First-principles data

LaMn5Al7 [C2] by PBE → volume 15.5 Å³ per atom
Pb$_{4}$SnS$_{4}$Se [R3m] by SevenNet-l3i5 (machine-learned potential) → volume 27.2 Å³ per atom
alpha-Sr3P2O8 [R-3m] by MACE-MPA-0+D3(BJ) (machine-learned potential) → volume 12.9 Å³ per atom; vs experiment: volume 12.76 Å³/atom (diffraction)
Pt$_{3}$Cu$_{3}$Al$_{2}$ [R-3m] by PBE → volume 14.0 Å³ per atom
rock-salt scandium nitride [Fm-3m] by PBEsol → volume 11.1 Å³ per atom; vs experiment: volume 10.94 Å³/atom (diffraction)
TaSiC$_{2}$ [P3m1], under biaxial strain of +0.75% in the (0001) plane by PBE → volume 12.5 Å³ per atom
Ca$_{2}$ScTaO$_{6}$ [Amm2] by PBE → volume 13.5 Å³ per atom
PtSnWTe$_{6}$ [P3m1] by rev-vdW-DF2 → volume 27.5 Å³ per atom
Sc4GaN5 [C2/m], +1% biaxial strain in the (100) plane by PET-OMat-S (machine-learned potential) → volume 11.4 Å³ per atom
LiNbO$_{2}$ (lithium niobite) [P-6m2] by SevenNet-l3i5 (machine-learned potential) → volume 10.3 Å³ per atom; vs experiment: LiNbO2 (P63/mmc): volume 9.66 Å³/atom (diffraction)
WSe$_{3}$ (tungsten triselenide) [Pm-3m] by PBE → volume 30.4 Å³ per atom
Ga4PAs2Sb [P3m1] by r2SCAN → volume 23.6 Å³ per atom